Calculated properties

Crystal; Symmetry; Case; Method; Remark; Result; expt.
Mo3NiB3; Cmcm; -; r2SCAN; -; "shear elastic modulus 202 GPa; E 501 GPa"; -
Hg2Ni3TeO8; C2/m; -; r2SCAN+U; -; "shear elastic modulus 23 GPa; E 63 GPa"; -
orthorhombic Sr2AgInP2H2; Pccm, no. 49; -; HSE06; -; calculated electronic band gap 1.9 eV; -
cubic MgF2; Pa-3, no. 205; -; DD-r2SCANH; -; calculated electronic band gap 13.4 eV; MgF2 (P42/mnm): band gap = 12.4 eV (reflectance)
Na3GaV2O4; R-3m; -; r2SCAN; -; "highest magnetic moment on any atom 1.50 μB; saturation magnetisation μ_0M_s 0.00 T; absolute spin polarisation at the Fermi level 0.00 %; lowest energy among non-FM spin configurations, referenced to FM -41 meV per magnetic atom"; -
tetragonal BeTaNF4; P4/nmm, no. 129; -; r2SCANh; -; net spin moment 0.0 Bohr magnetons per atom; -
trigonal BiCoTeO6; P-31c, no. 163; -; r2SCAN+U; -; net spin moment 0.0 Bohr magnetons per atom; -
monoclinic Gd2Hf4O11; Cm, no. 8; -; HSE06, on the structure from r2SCAN, of the electrons alone, at long wavelengths; -; "RI 2.049; birefringence Δn 0.022"; -
tetragonal Rb2Zn2P2Cl; I4/mmm, no. 139; -; PBEsol; -; net spin moment 0.0 Bohr magnetons per atom; -
tetragonal GaAlO3; I-4m2, no. 119; -; r2SCAN; -; heat of formation -2.5 eV atom⁻¹; -
C54 TiSi2; -; -; r2SCAN; -; volume 14 Å³/atom; volume = 14.14 Å³/atom (diffraction)
cubic Sr4SiAs4; P-43n, no. 218; (211) surface; r2SCAN+rVV10; may be polar; E_surf 1.1 J/m²; -